Simulation summary

4H polytype of SiC containing 10^20.1 Al dopant atoms/cm³ after 2200 °C growth in a 10^−1 bar hydrogen ambient with anion share 1 followed by annealing at 1200 °C by HSE06 with charged-cell correction (remark: hydrogen from H2 or its compound with the anion, whichever gives it the lower chemical potential) -> acceptor ionization energy 0.213 eV
zinc selenite (space group Pnma) by HSE06 -> computed E_gap 5.2 eV
diamond (C) doped with boron to 10^20 cm⁻³ at a growth temperature of 1700 °C by VASP (PBEsol with hybrid band edges) (remark: an upper limit) -> log₁₀(compensating charge density/cm⁻³) 12
Ga-doped Si (N_Ga = 1×10¹⁵ cm⁻³) by VASP (PBEsol) (remark: the next with an even envelope) -> energy difference between the ground state and the next level 0 meV
β-mercury(II) chromate by r²SCAN+rVV10 -> calculated density 6.02 g/cm3, ΔE vs. competing phases 11 meV/atom, cohesive energy 3.99 eV/atom; vs measured: HgCrO4 (monoclinic): density = 6.06 g/cm³ (298 K)
wurtzite zinc(II) oxide by HSE06 -> volume 12 Å3/atom; vs measured: volume = 11.90 Å³/atom (293 K, diffraction)
Th3P4-type Th3As4 by r2SCAN -> total magnetic moment per atom 0.0 μB per atom
yttrium hydride oxide (space group Pnma) by r²SCAN+D4 -> computed min. direct gap 4.01 eV
LaZrGe (lanthanum zirconium germanide) (space group I4/mmm) by r2SCAN -> E_form -0.8 eV/atom
Hf-Ni-Sn compound Hf8Ni9Sn8 (space group F-43m) by r2SCAN -> E_form -0.6 eV/atom
Ba2(PO4)I (space group Pbcm) by r2SCAN -> calculated density 5.15 g/cm3, ΔE vs. competing phases 26 meV/atom, cohesive energy 5.45 eV/atom
LaInSi (space group Imma) by r2SCAN -> volume 25 Å3/atom